DFT results

| formula | space group | case | method | remark | result | expt. |
|---|---|---|---|---|---|---|
| SiAs2Te4 | R-3m | - | r²SCAN+rVV10 | - | calculated VBM–CBM gap 0.00 eV | - |
| CaCo(CO3)2 | R-3 | - | r²SCAN+U and HSE06 | - | frequency of the strongest IR mode 1408 1/cm; infrared intensity I_IR of the strongest IR-active phonon 6157 km/mol; ΣI_IR 7852 km/mol; highest polar longitudinal optical phonon frequency 1571 1/cm | - |
| CoMn2S4 | C2/m | - | DFT (r2SCAN) | - | phonon cut-off frequency ν_max 340 1/cm; average phonon frequency ⟨ω⟩ 198 1/cm; T_D derived from the average phonon frequency 380 K; maximum phonon gap width Δω_max 0 1/cm; phonon zero-point energy E_ZP 36.8 meV/atom; specific heat at constant volume at 298 K 0.540 J/g·K | - |
| Ba2Co(BO3)2 | C2/m | for T = 300 K | r²SCAN+U | - | lattice thermal conductivity κ_L of an individual 100 nm crystallite along the a axis 2.4 W m-1 K-1; intragrain lattice thermal conductivity along b for a grain size of 100 nm 2.5 W m-1 K-1; κ_L ∥ c (within one 100 nm grain) 1.6 W m-1 K-1 | - |
| Sc2GeTe4 | C2/m | n-type carriers | r²SCAN with spin–orbit coupling | The undoped crystal's own electrons and holes change the coefficient by 10 μV/K or more up to 10¹⁹ per cm³ at 600 K and up to 10²⁰ at 900 K, and the second set's often at heavier doping and lower temperature too. Those values hang on the gap, and on giving electrons and holes the same relaxation time. r2SCAN usually makes a gap too narrow. HSE06 gives these bands a gap of 0.66 eV | S (900 K, doping 1e+18 cm⁻³) -89 μV/K; S (900 K, doping 1e+19 cm⁻³) -174 μV/K; S (900 K, doping 1e+20 cm⁻³) -260 μV/K; S (900 K, doping 1e+21 cm⁻³) -102 μV/K | - |
| PbTiO4 | I41md | - | DFT (r2SCAN) | - | ΔE_f -2.07 eV atom⁻¹ | - |
| Cu2InGaTe4 | I-42m | - | r²SCAN with spin–orbit coupling | The undoped crystal's own electrons and holes change the coefficient by 10 μV/K or more up to 10¹⁸ per cm³ at 300 K, up to 10¹⁹ at 600 K and up to 10²⁰ at 900 K, and the second set's often at heavier doping and lower temperature too. Those values, of which some even have their sign reversed, hang on the gap, and on giving electrons and holes the same relaxation time. r2SCAN usually makes a gap too narrow. HSE06 gives these bands a gap of 0.62 eV | undoped electrical conductivity over relaxation time at 300 K 0.094 ×10¹⁸ per Ω m s; undoped electrical conductivity over relaxation time at 600 K 1.0 ×10¹⁸ per Ω m s; undoped electrical conductivity over relaxation time at 900 K 2.9 ×10¹⁸ per Ω m s | - |
| tetraboron carbide | Cm | - | DFT (r2SCAN) | - | α_V/3 at 300 K 2.3 ppm/K; mean coefficient of linear thermal expansion from 300 to 1000 K 4.8 ppm/K; fully quasi-harmonic thermal expansion coefficient at 300 K 2.3 ppm/K; mean Gruneisen coefficient γ(300 K) 0.69; rate of pressure rise with temperature at constant volume at 300 K 1.6 MPa/K; relative volume increase due to zero-point motion 1.20 % of volume | B4C (rhombohedral boron carbide, R-3m): linear thermal expansion coefficient = 6 10⁻⁶/K (ceramic, 298 to 1273 K, dilatometry) |